Calculated properties

At the r²SCAN level, CsCl-type CoHf shows a density of 12.39 g/cm³, a cohesive energy of 5.96 eV/atom and a states at Fermi level of 0.38 per eV per atom. When Ba4Ga4Se12Sn (P-421c) is measured, the volume is 28.69 Å³/atom (153 K, diffraction). According to r2SCAN+rVV10, Ba4Ga4Se12Sn (P-42_1c) has a volume of 28.8 Å³ per atom.